Calculated properties

SrSi4O9 in C2
functional: GW (G₀W₀@PBEsol)
computed bandgap: 7.1 eV

Ag1 F1 Pb1 Te1 in P4/nmm, tetragonal, P = 6 GPa
functional: WC
computed bandgap: 0.7 eV

F6 Li2 Mo1 Na1 in R-3, rhombohedral, uniaxial strain ε = +1.5% along [0001]
functional: HSE06 hybrid DFT
computed bandgap: 4.5 eV

Bi2 Cu2 O2 S1 Se1 in P4mm, tetragonal, uniaxial strain ε = -2.4% along [001]
functional: r2SCAN+D4
computed bandgap: 0.7 eV
experimental value: unstrained BiCuOS0.5Se0.5 (alloy, P4/nmm): band gap = 0.89 eV (infrared diffuse reflectance)

Zn2Mg3Te5 in I-4m2
functional: r2SCAN meta-GGA
computed bandgap: 2.2 eV

Au1 Ni2 Sn2 in P3m1, trigonal, P = 3 GPa
functional: mBEEF
computed bandgap: 0.0 eV

WNiGa in P-62m
functional: HSE03
computed bandgap: 0.0 eV

CaAgYZn in P4mm
functional: HSE06 hybrid DFT
computed bandgap: 0.0 eV

C2 Si1 Zr1 in P63mc, hexagonal
functional: HSE06 hybrid DFT
computed bandgap: 1.3 eV

CsLaLuF7 in Amm2
functional: SOGGA
computed bandgap: 6.1 eV

Ga1 Ir3 Sc2 in R-3m, rhombohedral
functional: HISS
computed bandgap: 0.0 eV

Mo1 P1 Ti1 in Pmmn, orthorhombic
functional: HSE03
computed bandgap: 0.0 eV

Al2 B1 N3 in Cc, monoclinic, +1% (100) biaxial strain
functional: DFT (PBEsol)
computed bandgap: 2.8 eV

LaFeF6 in Fm-3m, -0.8% biaxial strain in the (110) plane
functional: HSE06 hybrid DFT
computed bandgap: 5.2 eV

Rb3Ag3Sb2 in R-3m
functional: HSE06 hybrid DFT
computed bandgap: 1.8 eV

Ag3 Ba1 Ga1 in I4mm, tetragonal
functional: optB88-vdW
computed bandgap: 0.0 eV

As4 Ga4 In1 P1 in Cm, monoclinic
functional: optPBE-vdW
computed bandgap: 0.3 eV

strontium gallate (SrGa2O4) in P21/m, monoclinic, in the unit cell of SrIn2O4
functional: HSE06 hybrid DFT
computed bandgap: 3.7 eV
experimental value: unstrained SrGa2O4 (phase not stated): optical gap = 4.7 eV (optical absorption)

Ge1 Si3 Ti4 in Cmmm, orthorhombic
functional: PBEsol+DMFT
computed bandgap: 0.0 eV

Cl1 H4 K5 in Immm, orthorhombic
functional: HSE06 hybrid DFT
computed bandgap: 4.7 eV

Se1 Te2 Zn3 in P3m1, trigonal
functional: sX-LDA
computed bandgap: 1.4 eV

Al4 Ga1 In1 N4 P2 in Cm, monoclinic
functional: HSE06 hybrid DFT
computed bandgap: 0.0 eV

Ta2Ni in Fmmm
functional: HSE06 hybrid DFT
computed bandgap: 0.0 eV
experimental value: Ta2Ni (C16, I4/mcm): band gap = 0 eV (a metal, no gap)

TaNb3AsBi3 in Pmm2
functional: optPBE-vdW
computed bandgap: 0.0 eV